* BaSrHfZrO₆ (space group R3̄m, #166), -2% uniaxial strain along [1-100]: PBEsol cell length a 5.780 Å, lattice constant c 28.90 Å, theoretical density 6.953 g/cm3, mean nearest-neighbour distance 2.225 Å, shortest O–X distance (X in the first shell) 2.046 Å, maximum distance from O to its first-shell neighbors 2.082 Å
* Cd₄SSeTe₂ (space group Pm, #6), -1.2% biaxial strain in the (001) plane: PBEsol V/N 29.9 Å³ per atom
* ilmenite-type magnesium metasilicate, -1% uniaxial strain along [0001]: PBEsol total energy per atom referenced to zero strain 0.899 meV atom⁻¹, tension-positive uniaxial stress -3.319 GPa
* Mg₂TiSiO₆ (space group Cm, #8): PBEsol V/N 10.8 Å³ per atom
* GeSnO4 (space group P63): SCAN CBM effective mass 0.44 m_e
* W₂V₂Ge₃Si₅ (space group Pm, #6): PBEsol V/N 13.6 Å³ per atom
* IrCo₂Ni (space group P3m1, #156): PET-OMat-S (machine-learned potential) stiffness matrix element C44 83.01 GPa, Poisson's ratio from the Hill-averaged bulk and shear moduli 0.288, v_L (polycrystal) 5.228 km s⁻¹, polycrystalline transverse sound velocity 2.854 km s⁻¹, elastic-constant Debye temperature T_D 413.2 K
* Pb₃Ge (space group C2/m, #12): PBEsol density of states N(E) averaged over approximately E_F ± 0.2 eV 0.537 states/eV per atom
* Mg₄CdZnAs₄ (space group Pm, #6): PBEsol CBM effective mass 0.05 m_e
* PdRuNi₂Ge₂Si₂ (space group Pm, #6), at 10 GPa: PBE cell length a 6.123 Å, cell length b 3.080 Å, lattice constant c 11.20 Å, theoretical density 8.275 g/cm3, mean nearest-neighbour distance 2.346 Å, shortest Ni–X distance (X in the first shell) 2.283 Å
* Fe₂CoNiB₂ (space group Fmm2, #42), +0.75% biaxial strain in the (001) plane: RPBE density of states N(E) averaged over approximately E_F ± 0.2 eV 0.939 states/eV per atom, spin polarization P close to the Fermi level -31.92 %, largest atomic spin magnetic moment 1.717 Bohr magnetons
* In2SeS (space group C2/m): HSE06 computed VBM–CBM gap 1.46 eV
* cubic lead(II) titanate (space group Pm3̄m, #221): PBE V/N 12.5 Å³ per atom; vs experimental value: PbTiO3 (P4mm): volume = 12.68 Å³/atom (298 K, diffraction)
* ordered W₀.₂₅Mo₀.₇₅S₂ (space group Pmm2, #25): GFN1-xTB (tight binding) (remark: doubtful: it relaxed to a cell whose proportions differ from the given one's by over 8%) harmonic mean of the directional hole effective masses 0.943 m_e, Voigt–Reuss–Hill shear modulus 27.83 GPa, Hill Young's modulus E_H 71.60 GPa, Poisson's ratio from the Hill-averaged bulk and shear moduli 0.286
* MoPBr (space group P6̄m2, #187): WC density of states N(E) averaged over approximately E_F ± 0.2 eV 1.067 states/eV per atom
* lithium niobite (space group P6₃/mmc, #194), +1% biaxial strain in the (0001) plane, other dimensions held: PBEsol computed E_g^dir 1.557 eV